PBE run on triclinic Li2NiO8W2 [P-1], (010) biaxial strain, ε = -1% finished: largest local magnetic moment (spin contribution) = 1.630 Bohr magnetons; vs lab value: Li2NiO8W2 (P-1): ordered moment = 1.8 μB (for Ni, at 1.5 K, by neutron diffraction, on a powder)
PBE run on YTiO3 [Pm-3m], on the lattice of YAlO3 finished: average nearest-neighbor distance ⟨dNN⟩ = 2.013 Å, mean bond length between the Ti site and its 6 nearest neighbours = 1.859 Å
PBEsol run on Pb2BiNbO6 [I4/m] finished: formation energy = -1.7 eV/atom
PBEsol run on orthorhombic N2NbTa [Fdd2] finished: formation energy = -1.4 eV/atom
PBEsol run on SnTe4Zr, ultrathin sheet finished: formation energy = -0.4 eV/atom
MACE-MPA-0 (machine-learned potential) run on Hf2Ta3N5 [R-3m] finished: V/N = 11 Å^3/atom
GW (G₀W₀@PBE) run on wurtzite AsGa [P6_3mc] finished: calculated Eg = 0.8 eV; vs lab value: AsGa (phase not stated): band gap = 1.42 eV (298 K, direct, intrinsic)
PBE run on tetragonal Br6Cs2GeSn [P4/m], (100) biaxial strain, ε = +2.4% finished: electron effective mass = 0.11 m0
PBE run on orthorhombic Al3As2GaSb2 [Fmm2], (001) biaxial strain, ε = +1.6% finished: calculated Eg = 0.4 eV
PBEsol run on 2H-GaP finished: V/N = 20 Å^3/atom; vs lab value: GaP (F-43m): volume = 20.24 Å³/atom (diffraction)
PBE run on β-F2Sn finished: hole eff. mass (directional harmonic avg.) = 1.622 m0
revPBE run on SSeTi, ultrathin sheet finished: E_vac − E_VBM = 6.2 eV
PBEsol run on GaSe [I4/mcm] finished: lowest optical-branch frequency at the BZ center (negative for an imaginary mode) = -56.00 cm⁻¹
PBE run on 2H-Au, (11-20) biaxial strain, ε = -0.5% finished: calculated Eg = 0.0 eV; vs lab value: unstrained Au (Fm-3m): band gap = 0 eV (a metal, no gap)
GFN1-xTB (tight binding) run on hexagonal S2W [P6_3/mmc], (0001) biaxial strain, ε = -1.5% finished: calculated lowest direct bandgap = 2.362 eV; vs lab value: unstrained S2W (P63/mmc): smallest direct gap = 1.98 eV (300 K, A exciton transition energy, exciton binding not added)
PBEsol run on RhCo [Fd-3m] finished: magnetic moment = 1.1 μ_B/atom